First-principles data

Crystal & Space group & System & Theory & Result & measured \\
\hline
ZnP2O6N2H6 & P-3 & - & r2SCAN+D4 & net spin moment 0.00 μB per atom & - \\
GeMoO4 & P2/c, #13 & - & r2SCAN+U & bulk modulus B 248 GPa & - \\
technetium(III) bromide (TcBr3) & Pmmn, #59 & non-spin-polarized & r2SCAN+rVV10 & atomic volume 26.4 Å^3/atom & TcBr3 (Pmmn): volume 26.39 Å³/atom (149 K, diffraction) \\
TcIn14Al16SnSb32 & P-42m, #111 & - & r2SCAN+rVV10 & ΔEf -0.16 eV per atom & - \\